Computed values

Ti3Cr2Si3 in P63/mcm, neutral Si vacancy, 32-atom cell by DFT-PBEsol (remark: doubtful: the average over energy may be far from the value at the Fermi level itself, and can even change the other way) => density of states within about 0.4 eV of the Fermi level 0.758 states/eV per atom
WMo in Fd-3m, (111) surface, 7.3 Å film by DFT (r2SCAN) => mean distance to the nearest neighbour 2.580 Å, distance between the film's outermost nuclei 5.860 Å, shortest distance between two atoms 2.498 Å
orthorhombic LaPdSn2(1 0 0) surface in Cmcm, 11.2 Å thick layer by hybrid DFT (HSE06) => density of states within about 0.2 eV of the Fermi level 0.517 states/eV per atom
tetragonal Fe5Co4Pd in P4/m by r2SCAN+rVV10 => net magnetic moment 2.3 μB/atom
stannite Cu2CdSnTe4, Mn atom occupying a Cu lattice site (Mn_Cu), 10% Mn doping by DFT (r2SCAN) => lattice constant a 6.285 Å, lattice constant c 12.45 Å, mean distance from the doped site to its 4 nearest neighbours 2.729 Å, change in volume per atom 1.649 %
orthorhombic FrZnI3(0 1 0) surface in Cmc2_1, 14.7 Å thick layer by hybrid DFT (HSE06) => mean distance to the nearest neighbour 2.895 Å, distance between the film's outermost nuclei 12.36 Å, shortest distance between two atoms 2.568 Å
monoclinic lanthanum yttriate in C2/m by hybrid DFT (HSE06) => elastic Debye temperature 371.0 K
CsLiMgS2 in I-4m2 by DFT (r2SCAN) => mean electron effective mass 0.47 m_e
Sc5Pd2As in Fmmm, neutral Pd-on-Sc antisite (11-fold site), 32-atom cell, from the pure elements by rMS-RPBEl (remark: doubtful: it includes the strain energy of another functional's geometry) => formation energy 0.1 eV
monoclinic Na2LaYSe4 in P2/m, neutral interstitial La (La_i), pure-element reservoirs, 32-atom supercell by N12 (remark: doubtful: it includes the strain energy of another functional's geometry) => formation energy 0.6 eV
monoclinic MgZnGa4O8 in C2/m, neutral O vacancy (V_O) (next to 3 Ga and 1 Zn), pure-element reservoirs, 28-atom supercell by r2SCAN+rVV10 => formation energy 5.2 eV
monoclinic ordered Pt2Ge0.2Si0.8 in C2/m, Cu atom occupying a Pt lattice site (Cu_Pt) (next to 1 Ge, 6 Pt and 3 Si), 10% Cu doping by DFT (r2SCAN) => lattice constant a 20.55 Å, lattice constant b 5.557 Å, lattice constant c 4.107 Å, mean distance from the doped site to its 10 nearest neighbours 2.700 Å, change in volume per atom -0.873 %
MoCu5 in P4/mmm, (110) surface, 3.6 Å film by DFT-PBEsol => surface energy 2.0 J/m2
Ca2Pt7GaP3 in F222, S substituting for P (4-fold site), 1 in 12 by hybrid DFT (HSE06) => substitution energy 0.1 eV
monoclinic Zn3SiGe2P6 in C2 by MACE-MPA-0 (machine-learned potential) => volume 20 Å³/atom
hexagonal BaIr in P6_3/mmc by BEEF-vdW (remark: doubtful: it includes the strain energy of another functional's geometry) => formation energy -0.3 eV/atom
CsCrSe2 in R3m by PBEsol+U => net magnetic moment 0.8 μB/atom
TiMnSe4 in C2/m by hybrid DFT (HSE06) => net magnetic moment 0.5 μB/atom
rhombohedral Sc4Ir3Ag in R-3m by DFT-PBEsol => formation energy -0.8 eV/atom
tetragonal SrTaNO2 in P4mm by DFT-PBEsol => lattice constant a 3.967 Å, lattice constant c 4.212 Å
AuCu3-type YTl3 in Pm-3m by PET-MAD-S 1.6 (machine-learned potential) => volume 27 Å³/atom; vs experiment: volume = 25.71 Å³/atom (diffraction)
monoclinic SnPb3HgSe5 in Cm by hybrid DFT (HSE06) (remark: doubtful: the cells may differ in a second way, such as a distortion that only some of them made, so their differences needn't come from the stated change) => theoretical band gap 0.6 eV
orthorhombic MgPd2As(0 0 1) surface in Pnma, 5.6 Å thick layer by hybrid DFT (HSE06) (remark: doubtful: it includes the strain energy of another functional's geometry) => surface energy 1.0 J/m2
tetragonal Fe2Ni3Cu(1 0 1) surface in P4/mmm, 12.1 Å thick layer by r2SCAN+rVV10 => density of states within about 0.2 eV of the Fermi level 0.680 states/eV per atom, spin polarisation near the Fermi level -53.34 %, largest spin moment on one atom 3.170 μB